compound; symmetry; case; functional; remark; result; observed
amorphous In-Zn-O with In:Zn = 1:3; -; "Zn atom (bonded to 4 O; 2.53 Å from the defect) at interstitial H (charge +1; as a hydroxyl; nearest metals Zn at 2.5 Å, Zn at 2.5 Å, Zn at 2.6 Å, Zn at 2.6 Å and Zn at 2.6 Å)"; r2SCAN meta-GGA; "such values missed their lab check; a learned potential made the glass; includes a lasting rearrangement of the glass"; "QCC C_Q for Zn-67 9.1 MHz; electric-field-gradient (EFG) asymmetry η 0.76"; -
V_Pd on the Pd-terminated (112̄0) surface of Fe₂P-type Pd₂Si; -; ideal surface with the energetically preferred termination; r2SCAN meta-GGA; "not checked against measurements; this ideal face wouldn't be stable in equilibrium; the crystal distorts easily, so it may depend on the cell"; TS imaginary frequency, magnitude, [001] direction 1.0 THz; -
β-silicon nitride; -; complex of a N monovacancy and S substituting for N (V_N–S_N), in the most stable geometry along its diffusion pathway; r2SCAN meta-GGA; "a rival form or path lies close; not checked against measurements"; "charge-state +2 relaxation volume, Fermi level pinned to the valence band edge 10.1 Å3; relaxation volume (charge state +2, electron reservoir at the CBM) 14.7 Å3"; -
monoclinic hafnium oxide; #14; complex of W substituting for Hf and C substituting for O (W_Hf–C_O), q = 0, 3-coordinate O site, point group C1; RPBE at r2SCAN's lattice; -; d(C–W) at the defect 1.787 Å; -
gas-phase reaction B(NMe2)2(OH) → B(NMe2)(OH) + NMe2; -; -; a collision-limit estimate on ωB97M(2)//PBE0-D3(BJ); not checked against measurements; "upper limit of log10 k∞ (k∞ in s⁻¹) at 200 °C -30.9; upper limit of log10 k∞ (k∞ in s⁻¹) at 300 °C -22.0; upper limit of log10 k∞ (k∞ in s⁻¹) at 400 °C -15.8"; -
fourth transition state in the aqueous cleavage of the Si-N bond of SiF3-NHSiH3 (a cluster model of silicon nitride) by water (helped by ethylenediamine); -; "3 further explicit waters, etchant at 1 mol/L, associative path; at this point: H transfer"; B3LYP-D4/C-PCM; -; "distance between the central Si and the leaving N 1.976 Å; magnitude of the imaginary wavenumber 570 1/cm"; -
silicon; -; complex of interstitial N and a substitutional Se impurity (Nᵢ–Se_Si), charge +1, Cs symmetry, local vibrational mode: the 3rd highest of 3, mostly of atoms other than the defect's N; r2SCAN meta-GGA; -; "kinetic energy distribution (KED) fraction for one silicon atom 1.76 Å from the defect's nitrogen 0.50; kinetic energy distribution (KED) fraction for one silicon atom 1.73 Å from the defect's nitrogen 0.19; kinetic energy distribution (KED) fraction for one silicon atom 1.71 Å from the defect's nitrogen 0.16; fraction of the mode's kinetic energy localized on the defect's N atom 0.07"; -
Al₃Os₂; #139; -; r2SCAN meta-GGA; -; "unit-cell edge length a 3.1058 Å; cell parameter along the c axis 14.1723 Å"; a = 3.106, c = 14.184 Å